{"formula": "SnLi2S2O", "sg": "P1", "xc": "MACE-MPA-0+D3(BJ) (machine-learned potential)", "volume [Å³ per atom]": 17.8}
{"formula": "AuZr4As", "sg": "P4/mcc", "xc": "DFT (PBEsol)", "volume [Å³ per atom]": 19.9}
{"formula": "NiIrY2", "sg": "P21/m", "xc": "DFT (r2SCAN)", "volume [Å³ per atom]": 20.8}
{"formula": "CuSr2S3", "sg": "Immm", "xc": "vdW-DF-C09", "volume [Å³ per atom]": 23.1}
{"formula": "GaNi2Sc4Ge4", "sg": "C2/m", "xc": "SevenNet-0 (machine-learned potential)", "volume [Å³ per atom]": 17.0}
{"formula": "Co3VZr2", "sg": "R-3m", "xc": "HSE12s", "volume [Å³ per atom]": 13.9}
{"formula": "AgSrSBr", "sg": "P4/nmm", "xc": "hybrid DFT (HSE06)", "volume [Å³ per atom]": 26.2}
{"formula": "Al3CuMo2", "sg": "P63/mmc", "xc": "DFT (r2SCAN)", "volume [Å³ per atom]": 14.0}
{"formula": "ZnCuRbS2", "sg": "Cmme", "xc": "hybrid DFT (HSE06)", "volume [Å³ per atom]": 24.0}
{"formula": "TiPtAg", "sg": "P2/m", "xc": "EAM (force field)", "volume [Å³ per atom]": 16.4}
{"formula": "InCuSeS", "sg": "Cc", "xc": "hybrid DFT (HSE06)", "volume [Å³ per atom]": 23.1}
{"formula": "Al7Cu2Ca3", "sg": "C2/m", "xc": "DFT (PBEsol)", "remark": "doubtful: it relaxed to a cell whose proportions differ from the given one's by over 8%", "volume [Å³ per atom]": 18.8}
{"formula": "Pt3Cr", "sg": "P63/mmc", "experiment": "Pt3Cr (Pm-3m): volume = 14.52 Å³/atom (diffraction)", "xc": "DFT (r2SCAN)", "volume [Å³ per atom]": 14.8}
{"formula": "InV5BC", "sg": "Imm2", "xc": "DFT (r2SCAN)", "volume [Å³ per atom]": 12.4}
{"formula": "ScYCSe", "sg": "R3m", "xc": "DFT (PBEsol)", "volume [Å³ per atom]": 17.7}
{"formula": "SrMg2SbBi", "sg": "Cm", "xc": "DFT (PBEsol)", "volume [Å³ per atom]": 30.5}
{"formula": "Mo2WReNb8", "sg": "C2/m", "xc": "MACE-MPA-0 (machine-learned potential)", "volume [Å³ per atom]": 17.2}
{"formula": "PbIn2HgI4", "sg": "C2/m", "xc": "DFT (r2SCAN)", "volume [Å³ per atom]": 39.5}
{"formula": "In8YLa2Ca", "sg": "R3m", "xc": "MACE-MPA-0 (machine-learned potential)", "volume [Å³ per atom]": 27.1}
{"formula": "Sn2AuPd3Sb6", "sg": "R-3", "xc": "DFT (PBEsol)", "volume [Å³ per atom]": 23.1}
{"formula": "YHf2N3", "sg": "P-3m1", "xc": "PET-OMAD-S (machine-learned potential)", "volume [Å³ per atom]": 12.1}
{"formula": "Al2PN", "sg": "Cm", "xc": "DFT (PBEsol)", "volume [Å³ per atom]": 14.6}
{"formula": "SnPbSe2", "sg": "R-3m", "xc": "DFT (PBEsol)", "volume [Å³ per atom]": 27.3}
{"formula": "MnP-type PdGe", "sg": "Pnma", "experiment": "volume = 15.75 Å³/atom (diffraction)", "xc": "DFT (PBEsol)", "volume [Å³ per atom]": 15.8}
{"formula": "ordered Zn0.5Cd0.25Hg0.25Se", "sg": "I-42m", "xc": "DFT (r2SCAN)", "volume [Å³ per atom]": 25.8}
{"formula": "Hf2ZrN2O3", "sg": "Amm2", "xc": "DFT (r2SCAN)", "volume [Å³ per atom]": 14.0}
{"formula": "Rh3TiSc2", "sg": "P4/mmm", "xc": "DFT (r2SCAN)", "volume [Å³ per atom]": 16.1}
{"formula": "In2AuAg3Ba3", "sg": "Cm", "xc": "DFT (r2SCAN)", "volume [Å³ per atom]": 30.3}
{"formula": "Ni5Pd2CoFe", "sg": "Cm", "xc": "PET-OMat-S (machine-learned potential)", "volume [Å³ per atom]": 12.0}
{"formula": "TiNi", "sg": "P31m", "experiment": "TiNi (P21/m): volume = 13.64 Å³/atom (diffraction)", "xc": "MACE-MPA-0 (machine-learned potential)", "volume [Å³ per atom]": 13.5}
{"formula": "PdNi4", "sg": "I4/mmm", "xc": "DFT (r2SCAN)", "volume [Å³ per atom]": 11.5}
{"formula": "ordered Ge2.5Si1.5C", "sg": "Imm2", "xc": "SevenNet-0 (machine-learned potential)", "remark": "doubtful: it relaxed to a cell whose proportions differ from the given one's by over 8%", "volume [Å³ per atom]": 16.7}